With MACE-MPA-0 (machine-learned potential), we obtain for Sr2TiSnO6 in Fm-3m a V/N of 13.0 Å³ per atom.
Calculations on PbSiSe₃ in R3m ((0001)-plane biaxial strain: -0.8%) with rev-vdW-DF2 yield a V/N of 25.1 Å³ per atom.
Calculations on Sn₂GeSiO₈ in Cmm2 with DFT (PBE) yield a V/N of 10.6 Å³ per atom.
Calculations on Ga₃Al₂InSb₆ in Cm ([100] axis strained uniaxially by -0.8%) with DFT (PBEsol) yield a DOS near E_F (about ±0.4 eV) of 0.396 states/eV per atom.
With PBE+U, we obtain for Na₂EuIn₄ in Cmcm a V/N of 30.0 Å³ per atom.
In the lab, unstrained CdTe (F-43m) shows a volume of 34.01 Å³/atom (diffraction). With MACE-MPA-0+D3(BJ) (machine-learned potential), we obtain for cubic cadmium(II) telluride ([111] axis strained uniaxially by +0.5%) a V/N of 35.2 Å³ per atom.
Calculations on FeAl in Pm-3m (-2% biaxial strain in the (110) plane) with DFT (PBE) yield a net magnetic moment μ of 0.35 μB per atom.
Calculations on a 2D sheet of WMoSe₄ with GFN1-xTB (tight binding) yield a wavenumber of the lowest-lying optical phonon at the Brillouin zone centre (negative if imaginary) of 88.28 cm⁻¹.
Calculations on AlCu in P6̄m2 ((0001) biaxial strain, ε_∥ = +2.4%, ε_⊥ = 0) with PBEsol+D3(BJ)-ATM (remark: without LO-TO splitting) yield an ω_max(Γ) of 312 cm⁻¹.
With DFT-LDA, we obtain for Ge₂BiAsTe₅ in P3m1 (P3m1 site ordering, fraction of unlike pairs = 30%) (remark: doubtful: it includes the strain energy of another functional's geometry) an E_rel (reference: P3m1 ordering, 20% unlike pairs) of 4.766 meV atom⁻¹.
With PET-OMat-S (machine-learned potential), we obtain for Mn₂Co₄GeSb in R3̄m a B_0 of 172 GPa.
Calculations on La₂HfN₂O₂ in P6̄m2 with MACE-MPA-0 (machine-learned potential) yield a wavenumber of the lowest-lying optical phonon at the Brillouin zone centre (negative if imaginary) of 20.79 cm⁻¹.
In experiments on Ge0.75Sn0.25S (Pnma), the band gap is 1.4 eV (nanostructure, diffuse reflectance). With DFT-LDA, we obtain for SnGe₃S₄ in Pm (remark: doubtful: the gap is so narrow that the bands may be crossed or inverted) a calculated band gap E_g of 0.05 eV.
With GFN1-xTB (tight binding), we obtain for Ge₅Si₃ in R3m a hole effective mass (harmonic mean over directions) of 0.142 m_e.
With revPBE, we obtain for K₆ZnSe₄ in P6₃mc ((0001)-plane biaxial strain: -1.5%) a calculated E_g (direct) of 2.130 eV.
In experiments on WSi2 (I4/mmm), the volume is 13.48 Å³/atom (diffraction). With WC, we obtain for tetragonal WSi2 in I4/mmm a V/N of 13.5 Å³ per atom.
With DFT (PBE), we obtain for SnHfSiO₆ in P2 ((001)-plane biaxial strain: -1%) a V/N of 20.2 Å³ per atom.
With DFT-LDA, we obtain for Ti₃NbAl₂C₂ in P3̄m1 (P3̄m1 site ordering, fraction of unlike pairs = 0%) a D_calc of 4.837 g/cm³, a mean nearest-neighbour (NN) spacing of 2.281 Å, a lattice parameter a of 3.029 Å and a cell parameter along the c axis of 27.17 Å.
With DFT (PBEsol), we obtain for Sr₃ZrSn₂O₉ in Pmm2 (remark: without LO-TO splitting) an ω_max(Γ) of 780 cm⁻¹.
With MACE-MPA-0+D3(BJ) (machine-learned potential), we obtain for PbSnI₆ in R3 ([112̄0] axis strained uniaxially by -1.6%) a V/N of 41.3 Å³ per atom.
With revTPSS, we obtain for CrBC in R3̄m (remark: doubtful: it includes the strain energy of another functional's geometry) a formation energy per atom of 0.30 eV atom⁻¹.
With PBE+D3(BJ), we obtain for HfSnS₄ in P3̄m1 a calculated band gap E_g of 0.91 eV.
With PBE+U, we obtain for Pb2SnV6O18 in R3m a maximum atom-resolved spin moment of 0.000 μ_B.
In experiments on Si (Fd-3m), the bulk modulus is 97.8 GPa. With DFT-LDA, we obtain for hexagonal diamond Si in P63/mmc a B_0 of 94 GPa.